DFT results

| formula | symmetry | system | theory | remark | result | lab value |
|---|---|---|---|---|---|---|
| LiInS₂ | R3m | - | DFT (PBE) | - | energy of formation -0.86 eV/atom | - |
| PbSiGe₂ | Ima2 | chemically ordered, Ima2 | DFT (PBE) | doubtful: it includes the strain energy of another functional's geometry | energy relative to the P-4m2 order 9.360 meV/atom | - |
| AlBAs₂ | P-6m2 | - | PBE+D3(BJ) | doubtful | elastic constant C44 11.67 GPa; Poisson's ratio (Hill average) 0.286 | - |
| ZnHgI4 | P-4m2 | -2.4% uniaxial strain along [100] | r²SCAN+rVV10 | - | energy relative to the unstrained cell 2.447 meV/atom; uniaxial stress, positive in tension -0.880 GPa | - |
| bunsenite (NiO) | - | - | rVV10 | not the ground state | density of states within about 0.4 eV of the Fermi level 0.475 states/eV per atom; spin polarisation near the Fermi level -5.75 %; shear modulus (Hill average) 54.40 GPa; Young's modulus (Hill average) 147.7 GPa; largest spin moment on one atom 1.494 μB; Poisson's ratio (Hill average) 0.357 | shear modulus 90.8 GPa (at 298 K, from the elastic constants), Young's modulus 220 GPa (298 K, fully dense), ordered moment 1.77 μB (for Ni), Poisson's ratio 0.28 (single crystal, 298 K) |
| TiSSe | P3m1 | - | DFT (PBE) | - | density of states at the Fermi level 0.245 states/eV per atom; mean Fermi velocity 3.521 10⁵ m/s | - |
| CuCrS₂ | R3m | - | DFT (PBE) | - | lattice constant a 3.525 Å; lattice constant c 18.38 Å; density 4.525 g/cm³; mean distance to the nearest neighbour 2.296 Å | a = 3.48, c = 18.689 Å (layered rhombohedral, ordered, hexagonal setting, powder X-ray diffraction) |
| AlGaAs₂ | P-4m2 | biaxial ε∥ = -1.6%, (001) plane | DFT (PBEsol) | - | volume 22.4 Å³/atom | - |
| Fe3Co2Ni | P4/mmm | +0.5% biaxial strain in the (100) plane | MACE-MPA-0 (machine-learned potential) | - | volume 11.7 Å³/atom | - |
| NbW₂Si₆ | C222 | +1% [100] uniaxial strain | DFT (PBEsol) | - | density of states within about 0.2 eV of the Fermi level 0.244 states/eV per atom; energy relative to the unstrained cell 1.575 meV/atom; uniaxial stress, positive in tension 3.678 GPa | - |
| Sr₂AlNbO₆ | P4/mmm | - | DFT-LDA | - | mean electron mass 0.39 m_e | - |
| InAl₅As₆ | P3m1 | - | GW (G0W0@PBE) | - | calculated smallest direct gap 1.930 eV | - |
| InNa₂AgO₂ | I4mm | - | DFT (PBE) | - | volume 18.1 Å³/atom | - |
| GeS | - | sheet, -1.5% uniaxial strain along a shortest lattice vector | SevenNet-0 (machine-learned potential) | - | energy relative to the unstrained cell 0.386 meV/atom; uniaxial stress, positive in tension -0.206 N/m | - |
| TaMo₅N₆ | C2/m | -1.2% [010] uniaxial strain | DFT (PBE) | - | density of states within about 0.4 eV of the Fermi level 0.425 states/eV per atom | - |
| Al₅P₂As₂Sb | I-4m2 | - | HSE06+D3(BJ) | - | calculated smallest direct gap 1.784 eV | - |
| MgSiSb₂ | R3m | - | DFT (PBEsol) | - | density 4.045 g/cm³; mean distance to the nearest neighbour 2.604 Å; lattice constant a 4.369 Å; lattice constant c 22.05 Å; mean distance from the Si site to its 4 nearest neighbours 2.665 Å | - |
| Al₅SbAs₄ | R3m | - | PBEsol+D3(BJ) | - | calculated smallest direct gap 0.899 eV | - |
| cubic BaZrO₃ | Pm-3m | Pm-3m starting model | HSE06@PBE | - | calculated smallest direct gap 5.233 eV | smallest direct gap 5.3 eV (cubic perovskite, Γ-Γ) |
| MoCrSi2 | P21 | -0.8% biaxial strain in the (100) plane | CHGNet 0.3.0 (machine-learned potential) | - | energy relative to the unstrained cell 0.564 meV/atom; mean in-plane stress, positive in tension -0.848 GPa | - |
| body-centered cubic Ni | - | - | PET-OMat-S (machine-learned potential) | doubtful: the cell is unstable against strain in DFT | elastic constant C11 155.8 GPa; elastic constant C12 221.9 GPa; elastic constant C44 156.6 GPa | - |
| AlN | - | - | GW (G0W0@PBE) | - | calculated band gap 5.77 eV | band gap 6.1 eV (direct) |
| La₂RuInO₆ | Fm-3m | - | SevenNet-l3i5 (machine-learned potential) | - | energy of formation -2.06 eV/atom | - |
| Na2TaNbO6 | P4/mmm | -3% biaxial strain in the (001) plane | HSE06@PBE | - | calculated band gap 3.65 eV | - |